DFT results

rhombohedral KRhSe2 (R3m, #160) by TASK -> hole mass (harmonic mean over directions) 1.330 m_e
rhombohedral SrBaNBr (R-3m, #166) by PET-MAD-S 1.6+D3(BJ) (machine-learned potential) -> volume 26.4 Å³/atom
tetragonal CdSe (P4_2/mnm, #136) by r2SCAN meta-GGA -> density 5.240 g/cm³, mean distance to the nearest neighbour 2.629 Å, lattice constant a 7.448 Å, lattice constant c 4.373 Å, mean distance from the Se site to its 4 nearest neighbours 2.661 Å; vs expt.: CdSe (P63mc): density = 5.66 g/cm³
rock-salt ScP (Fm-3m, #225) by DFT (PBEsol) -> density of states within about 0.2 eV of the Fermi level 0.133 states/eV per atom
LuMgNO (P4/mmm), +2% biaxial strain in the (110) plane by DFT (PBEsol) -> energy relative to the unstrained cell 10.75 meV/atom, mean in-plane stress, positive in tension 6.974 GPa
rhombohedral YInSSe (R3m, #160) by r2SCAN meta-GGA (remark: doubtful) -> mean electron effective mass 0.90 m_e
orthorhombic SiS2 (Ibam), -1.5% uniaxial strain along [010] by r2SCAN+D4 -> theoretical band gap 3.18 eV
monoclinic Ag2Al2STe2Se (C2, #5) by PET-OMAD-S (machine-learned potential) -> volume 25.7 Å³/atom
rhombohedral RbSnSb (R3m, #160) by PET-MAD-S 1.6 (machine-learned potential) -> shear modulus (Hill average) 16.25 GPa, Young's modulus (Hill average) 39.66 GPa, elastic constant C11 44.46 GPa, elastic constant C12 11.46 GPa, elastic constant C13 13.96 GPa, elastic constant C33 45.15 GPa
tetragonal CaVO2H (P4/mmm, #123) by HSE06 hybrid DFT (remark: not the ground state; doubtful) -> theoretical band gap 0.00 eV
NaCl-type InP, -1% biaxial strain in the (110) plane by HSE06 hybrid DFT -> volume 20.4 Å³/atom; vs expt.: unstrained InP (F-43m): volume = 25.27 Å³/atom (diffraction)
tetragonal CaRhAlSi2 (I-4m2, #119) by r2SCAN meta-GGA -> formation energy -0.72 eV/atom
SrIr3B2 (P6/mmm), on the lattice of BaIr3B2 by AM05+U -> density of states within about 0.2 eV of the Fermi level 0.179 states/eV per atom
LaTiPt2Zn (I-4m2), +1.5% biaxial strain in the (100) plane by DFT (PBEsol) -> theoretical band gap 0.00 eV
orthorhombic In2Ga4PAs5 (Pmm2, #25), -1.2% uniaxial strain along [001] by HSE06 hybrid DFT -> lattice constant a 4.103 Å, lattice constant b 12.30 Å, lattice constant c 5.732 Å, density 5.246 g/cm³, mean distance to the nearest neighbour 2.455 Å, shortest distance from Ga to its first shell of neighbours 2.374 Å
tetragonal Na2HgSnSe4 (I-4, #82) by N12 -> theoretical band gap 1.09 eV